First-principles data

As measured, unstrained O2PdRh (R-3m) has a band gap of 0 eV (metallic, no gap). With HSE06, we obtain for O2PdRh delafossite (-0.8% axial strain in the [0001] direction) a theoretical E_g of 0.00 eV. With HSE06, we obtain for rhombohedral PtS6Se2Zr3 in R-3m a theoretical E_g of 1.03 eV. Calculations on monoclinic GeHfN2O in Cc (-1.5% equibiaxial strain in (001), other strain components zero) with evGW0@PBEsol yield a theoretical E_g of 5.11 eV. With SCAN, we obtain for trigonal CsMoO6Se in P312 a theoretical E_g of 0.00 eV. Calculations on monoclinic BrI2 in C2 (+1% uniaxial deformation along [100], cell otherwise fixed) with SOGGA yield a theoretical E_g of 1.13 eV. With rev-vdW-DF2, we obtain for monoclinic AsF6NO2 in C2/m (pressure: 1 GPa) a theoretical E_g of 3.53 eV. Calculations on orthorhombic Pb2S3Sn in Amm2 (-1.5% uniaxial deformation along [001], cell otherwise fixed) with r2SCAN yield a theoretical E_g of 0.97 eV. Experimentally, Co (phase not stated) has a band gap of 0 eV (a metal, no gap). With r2SCAN, we obtain for orthorhombic cobalt in Cmcm (spin-paired calculation) a theoretical E_g of 0.00 eV. As measured, Fe2O5Sr2 (Ima2) has a band gap of 2.0 eV (film, optical transmission edge). Calculations on brownmillerite Fe2O5Sr2 in Pbcm (-0.8% axial strain in the [010] direction) with r2SCAN yield a theoretical E_g of 0.00 eV. Calculations on BaMgIn3 in I-4m2 (+0.75% uniaxial strain along [100]) with r2SCAN yield a theoretical E_g of 0.00 eV. As measured, La2SiO5 (P21/c) has an optical gap of 4.94 eV (undoped, indirect Tauc plot, diffuse reflectance). Calculations on monoclinic lanthanum oxyorthosilicate in C2/c with HSE06 yield a theoretical E_g of 5.57 eV. With PBEsol, we obtain for tetragonal Ni5Si2Y2 in P4/mmm a theoretical E_g of 0.00 eV.